Computed values

Calculations on TaMo3S8 in Imm2, No. 44 (+1% [010] uniaxial strain) with PBE+D3(BJ) yield a density of states within about 0.4 eV of the Fermi level of 0.231 states/eV per atom, an energy relative to the unstrained cell of 0.229 meV/atom and a uniaxial stress, positive in tension of 0.646 GPa.

Calculations on Li2AgSb in Cmcm, No. 63 ((001) plane strained biaxially by +0.8%) with DFT-LDA (remark: without LO-TO splitting) yield a highest zone-center phonon frequency of 403 cm-1.

With r2SCAN+rVV10, we obtain for Sn2SSe2Te in P3m1, No. 156 (remark: doubtful: it includes the strain energy of another functional's geometry) a formation energy of -0.1 eV/atom.

With DFT (PBE), we obtain for Si2CGe in Cm, No. 8 (under biaxial strain of -3.6% in the (010) plane, other dimensions fixed) a density of states within about 0.2 eV of the Fermi level of 0.112 states/eV per atom and a mean in-plane stress, positive in tension of -13.09 GPa.

With DFT (PBE), we obtain for CaBaZr2O6 in P4mm, No. 99 (remark: doubtful) a hole mass (harmonic mean over directions) of 1.808 m_e.

Calculations on Hf2ZrGe2O10 in R3m, No. 160 with DFT (PBEsol) yield a density of 8.296 g/cm³, a mean distance to the nearest neighbour of 2.068 Å, a lattice constant a of 3.536 Å, a lattice constant c of 41.79 Å and a mean distance from the Ge site to its 8 nearest neighbours of 2.085 Å.

Calculations on Hg2GaAlO4 in P-3m1, No. 164 with SevenNet-l3i5 (machine-learned potential) yield a formation energy of -1.5 eV/atom.

With DFT (PBEsol), we obtain for GeSi9C4 in Cm (+0.5% biaxial strain in the (100) plane) a volume of 14 Å³/atom.

When Pt (Fm-3m) is measured, the shear modulus is 60.9 GPa (annealed), the Young's modulus is 169 GPa (fcc, 293 K, dynamic), the C11 is 346.7 GPa (fcc, 298 K) and the C12 is 250.7 GPa (cubic, single crystal). Calculations on face-centered cubic Pt with rev-vdW-DF2 yield a density of states within about 0.2 eV of the Fermi level of 1.852 states/eV per atom, a mean Fermi velocity of 4.159 10⁵ m/s, a shear modulus (Hill average) of 66.24 GPa, a Young's modulus (Hill average) of 183.3 GPa, an elastic constant C11 of 326.5 GPa and an elastic constant C12 of 229.6 GPa.

With DFT (PBE), we obtain for LuNbN2F2 in P-4m2 (remark: doubtful) a mean electron effective mass of 0.75 m_e.

Calculations on NbWS2Se2 in P3m1, No. 156 with DFT-LDA yield a calculated band gap of 0.0 eV.

Calculations on SiO2 in C2 (-1% uniaxial strain along [010]) with optB88-vdW yield an energy relative to the unstrained cell of 0.345 meV/atom and a uniaxial stress, positive in tension of -0.626 GPa.

Calculations on W3MoS8 in P-6m2, No. 187 (at 3 GPa) with GFN1-xTB (tight binding) yield a mean electron effective mass of 0.95 m_e.

With DFT (PBE), we obtain for Sr2PtPd3As4 in Cm, No. 8 (under biaxial strain of +2.4% in the (001) plane, other dimensions fixed) a density of states within about 0.2 eV of the Fermi level of 0.451 states/eV per atom, an energy relative to the unstrained cell of 12.44 meV/atom and a mean in-plane stress, positive in tension of 3.787 GPa.

With rSCAN, we obtain for Ta2WCo9 in P-3m1, No. 164 a density of states within about 0.4 eV of the Fermi level of 0.829 states/eV per atom.

With DFT (PBE), we obtain for VFe6Co5 in Cmmm, No. 65 (under +4.5% shear between [100] and [010]) (remark: doubtful) a mean distance to the nearest neighbour of 2.438 Å, a shortest distance from Co to its first shell of neighbours of 2.433 Å and a longest distance from Co to its first shell of neighbours of 2.519 Å.

With PBE0@PBE, we obtain for WMoO6 in P4cc, No. 103 (under biaxial strain of -2.25% in the (001) plane, other dimensions fixed) a calculated band gap of 3.2 eV.

With PET-OMAD-S (machine-learned potential), we obtain for SnGe3Si2N8 in Pm, No. 6 (remark: without LO-TO splitting) a highest zone-center phonon frequency of 1010 cm-1.

Calculations on a sheet of ZrMo2S6 (on the lattice of ZrSn2S6) with DFT (PBEsol) yield a work function of 6.0 eV.

Calculations on MgZnO2 in Amm2, No. 38 with DFT (PBE) yield a volume of 10 Å³/atom.

Calculations on AlCl3 in C2/m (-1.2% biaxial strain in the (001) plane) with PBE+D3 yield a calculated band gap of 5.0 eV.

Calculations on HfNiSi4 in P2/c with DFT (PBE) yield a density of states within about 0.4 eV of the Fermi level of 0.314 states/eV per atom.

As measured, BaMgAsF (P4/nmm) has a = 4.386, c = 9.592 Å (LaOAgS-type (1111) tetragonal, 293 K, powder XRD). With r2SCAN meta-GGA, we obtain for BaMgAsF in P4/nmm, No. 129 (remark: doubtful) a lattice constant c of 9.596 Å.

Calculations on Pb3ZrTi2O9 in Cm, No. 8 ((001) plane strained biaxially by +1%) with DFT (PBEsol) yield a volume of 13 Å³/atom.